{"formula": "intermetallic BaSr2Cu", "sg": "R-3m", "case": "(11-20)-oriented surface, t_film = 8.7 Å", "xc": "HSE06", "remark": "doubtful: it includes the strain energy of another functional's geometry", "surface energy [J/m²]": 0.42}
{"formula": "TaW3S3Se5", "sg": "Pm", "case": "neutral selenium-on-sulfur antisite defect (site 1 of 3), 24-atom cell, μi = μi(pure element)", "xc": "LDA", "remark": "doubtful: it includes the strain energy of another functional's geometry", "formation energy [eV]": 0.74}
{"formula": "intermetallic SrMnSn", "sg": "P4/nmm", "case": "neutral vacant tin site, periodic cell with 24 atoms", "xc": "r²SCAN", "largest spin moment on one atom [μB]": 4.412}
{"formula": "intermetallic ScTiIr", "sg": "P-62m", "case": "(10-10)-oriented surface, t_film = 3.8 Å", "xc": "LDA", "density of states within about 0.2 eV of the Fermi level [states/eV per atom]": 1.271}
{"formula": "cubic double perovskite Sr2AlTaO6", "xc": "r²SCAN", "lattice constant a [Å]": 7.787, "measured": "a = 7.795 Å (polycrystal)"}
{"formula": "YSc7N8", "sg": "Fm-3m", "case": "neutral Y-on-Sc antisite (site 1 of 2), 32-atom cell, from the pure elements", "xc": "optB88-vdW", "remark": "doubtful: it includes the strain energy of another functional's geometry", "formation energy [eV]": 0.78}
{"formula": "intermetallic Ti3CuAl2", "sg": "P2/m", "case": "(001)-oriented surface, t_film = 13.7 Å", "xc": "PBEsol", "work function [eV]": 4.31}
{"formula": "intermetallic TaNb3Co6Cu2", "sg": "Cm", "case": "neutral tantalum-on-niobium antisite defect (next to 10 Co, 2 Cu, 3 Nb and 1 Ta), periodic cell with 36 atoms", "xc": "PBEsol", "density of states within about 0.4 eV of the Fermi level [states/eV per atom]": 1.269}
{"formula": "hafnium nitride (Hf3N2)", "sg": "R-3c", "xc": "MS-PBEl", "density of states within about 0.2 eV of the Fermi level [states/eV per atom]": 0.366}
{"formula": "GaAl4B3N8", "sg": "Cm", "xc": "HSE06", "computed widest gap near the Fermi level [eV]": 5.531, "computed gap between filled and empty levels [eV]": 5.531}
{"formula": "Zr4CuC2N", "sg": "R-3m", "case": "(11-20)-oriented surface, t_film = 4.9 Å", "xc": "SOGGA", "remark": "doubtful: it includes the strain energy of another functional's geometry", "surface energy [J/m²]": 2.71}
{"formula": "Sn2PtS5Se", "case": "two-dimensional crystal", "xc": "r²SCAN", "remark": "doubtful", "electron affinity [eV]": 4.78}
{"formula": "RhAsP", "sg": "P21", "case": "(001)-oriented surface, t_film = 13.7 Å", "xc": "rSCAN", "remark": "doubtful: it includes the strain energy of another functional's geometry", "surface energy [J/m²]": 1.15}
{"formula": "InAl2NAs2", "case": "thin (11-20)-oriented layer, film thickness ~8 Å, plane indexed on the ordered lattice, P replacing the outermost As atoms", "xc": "PBEsol+D3(BJ)-ATM+SOC", "electron affinity [eV]": 4.54}
{"formula": "intermetallic CaCu2Al", "sg": "R3m", "case": "(11-20)-oriented surface, t_film = 10.4 Å", "xc": "LDA", "remark": "doubtful: it includes the strain energy of another functional's geometry", "surface energy [J/m²]": 1.26}
{"formula": "Ga8Te3S5", "sg": "P1", "case": "selenium substitutional on sulfur (site 4 of 5), 1 in every 10 substituted", "xc": "vdW-DF", "remark": "doubtful: it includes the strain energy of another functional's geometry", "substitution energy [eV]": 0.28}